Computed values

With LDA (VWN), we obtain for a (1 0 0)-oriented surface of Al3Ag8 (C2/m) (8.8 Å thin film) a mean density of states in a window of roughly ±0.2 eV centred on EF of 0.345 states/eV per atom.
Calculations on neutral interstitial fluorine in GaNa3F6 (R-3) (pure-element reservoirs, 30-atom supercell) with r²SCAN yield a formation enthalpy of 0.70 eV.
With HSE, we obtain for scandium substituting for barium in 2H-NiBaO3 (P6_3/mmc) (1 of 6 replaced) a lattice constant a of 5.649 angstrom, a cell parameter along the c axis of 4.852 angstrom and a relative change in mean atomic volume of 0.258 %.
With PET-OMAD-S (machine-learned potential), we obtain for B5N2P2As (I-4m2) a C44 of 180.7 GPa, a polycrystalline Poisson's ratio ν (Hill average) of 0.204 and an estimated Vickers hardness (empirical correlation) of 22.24 GPa.
With HSE, we obtain for lutetium substituting for strontium in rock-salt SrO (1 of 16 replaced) a computed maximum bandgap in the neighbourhood of the Fermi energy of 4.590 eV and a computed highest occupied to lowest unoccupied eigenvalue gap of 0.000 eV. Measurements on undoped SrO (NaCl type, Fm-3m) find a band gap of 6.0 eV (approximate).
Calculations on indium substituting for palladium (next to 2 Pd, 6 Ru and 4 Ta) in Pd3Ru3Ta2 (Pmmm) (1 of 12 replaced) with r²SCAN yield a mean density of states in a window of roughly ±0.4 eV centred on EF of 0.645 states/eV per atom.
Calculations on a thin (10-10)-oriented layer of AlYMg (thickness of about 9 Å, with substitution of the outermost Y by La) with GGA-PBEsol (remark: doubtful) yield a mean density of states in a window of roughly ±0.2 eV centred on EF of 0.856 states/eV per atom.
Calculations on a thin (110)-oriented layer of CdBa (thickness of about 9 Å, with substitution of the outermost Ba by Y) with GGA-PBEsol yield a work function Φ of 3.44 eV.
Calculations on rubidium substituting for potassium in TlKCl2 (P4/mmm) (1 of 8 replaced) with GGA-PBEsol yield a ΔE_sub of -0.01 eV.
With HSE, we obtain for Sn2AgPd (P-3m1) a computed energy band gap of 0.00 eV.
With GGA-PBEsol, we obtain for Si substituting for As (site 1 of 3) in In8N3As5 (Pmm2) (1 in 10) a ΔE_sub of 1.29 eV.
With GGA-PBEsol, we obtain for ZnCu4Ni4 (I4/mmm) a softest optical mode frequency at q = 0 (negative if unstable) of 157.2 1/cm.
Calculations on a (1 0 0)-oriented surface of RuPS (P2_1/c) (10.7 Å thin film) with HSE yield an electron affinity (EA) of 4.62 eV.
With r²SCAN, we obtain for a (0 1 0)-oriented surface of Sn4Al2Sr3 (C2/m) (4.5 Å thin film) an electron affinity (EA) of 3.50 eV.
With r²SCAN, we obtain for Ag2CuSnTe4 (I-42m) a mean density of states in a window of roughly ±0.2 eV centred on EF of 0.478 states/eV per atom, a modulus of rigidity (Hill average) of 12.69 GPa, an isotropic Young's modulus in the Voigt–Reuss–Hill (VRH) scheme of 34.94 GPa, a C11 of 55.70 GPa, a C12 of 41.07 GPa and a C13 of 42.37 GPa.
Calculations on CuYS2 (P3m1) with SevenNet-l3i5+D3(BJ) (machine-learned potential) yield a V/N of 19.6 Å³/atom. As measured, CuYS2 (Pnma) has a volume of 21.06 Å³/atom (diffraction).
Calculations on indium substituting for gold in AgAu4 (C2/m) (1 of 24 replaced) with r²SCAN yield a mean density of states in a window of roughly ±0.4 eV centred on EF of 0.268 states/eV per atom.
With rev-vdW-DF2+SOC, we obtain for P substituting for Te in La2TeH4 (R-3m) (14.3% P) a net magnetic moment of the simulation cell (spin only) of 0.916 μB, a maximum site-projected spin moment of 0.191 μB and a largest absolute orbital contribution to an atom's magnetic moment of 0.060 μB.
With r²SCAN, we obtain for neutral tin on the tellurium site (next to 2 Re and 1 Sn) in SnRe3S4Te4 (R3m) (24 atoms per supercell) a mean density of states in a window of roughly ±0.4 eV centred on EF of 0.397 states/eV per atom.
Calculations on NiVO4 (C2/c) with GGA-PBEsol yield a net magnetization of 0.17 Bohr magnetons per atom.
With HSE12s, we obtain for tantalum substituting for scandium (site 2 of 2) in In3Sc4Mg (Pmma) (1 of 16 replaced) a mean density of states in a window of roughly ±0.4 eV centred on EF of 0.576 states/eV per atom.
Calculations on AlTa4B10 (P6/mmm) with r²SCAN yield a mean density of states in a window of roughly ±0.4 eV centred on EF of 0.243 states/eV per atom.
Calculations on a neutral Si vacancy (site 6 of 7) in GeSi15 (R3) (32-atom cell) with LDA yield a mean density of states in a window of roughly ±0.4 eV centred on EF of 0.187 states/eV per atom.
Calculations on a (0 1 0)-oriented surface of Cd2Cs2SPo2 (C2/m) (9.4 Å thin film) with HISS yield an ionization potential of 5.24 eV.
Calculations on a thin (001)-oriented layer of AgMgBa (around 9 Å in thickness, indices relative to the ordered structure's axes, outermost Ba exchanged for Eu) with GGA-PBEsol yield a net magnetization of 1.19 Bohr magnetons per atom.
Calculations on a (1 0 0)-oriented surface of Ni5Ir (C2/m) (15.0 Å thin film) with HSE (remark: doubtful: the cells may be in different spin or electronic states, so their differences needn't come from the stated change) yield a net magnetization of 0.94 Bohr magnetons per atom.
With rVV10, we obtain for neutral sulfur on the platinum site (next to 3 S, 1 Se and 2 Te) in Pt2S2SeTe (Cm) (36 atoms per supercell) a mean density of states in a window of roughly ±0.4 eV centred on EF of 0.279 states/eV per atom.
With LDA, we obtain for a neutral Al interstitial in Ca2AgGa3Al4 (P-4m2) (30-atom cell, from the pure elements) (remark: doubtful: it includes the strain energy of another functional's geometry) a formation enthalpy of 1.48 eV.
With PET-OMat-S (machine-learned potential), we obtain for the neutral helium interstitial in YbB2 (P6/mmm) (boron-rich, 54 atoms/cell) a formation enthalpy of 2.91 eV.
With mBEEF, we obtain for Pb substituting for Mg in MgZnGaAl2 (I4mm) (1 in 5) a mean density of states in a window of roughly ±0.4 eV centred on EF of 0.246 states/eV per atom.
Calculations on zirconium substituting for niobium (site 1 of 5) in RhMoNb14 (P4/mmm) (1 of 28 replaced) with r²SCAN+SOC yield a mean density of states in a window of roughly ±0.4 eV centred on EF of 1.047 states/eV per atom.
Calculations on zinc substituting for magnesium in CdMgSSe (P4/mmm) (1 of 8 replaced) with GGA-PBEsol yield a lattice constant a of 3.872 angstrom, a cell parameter along the c axis of 5.399 angstrom and a relative change in mean atomic volume of 0.450 %.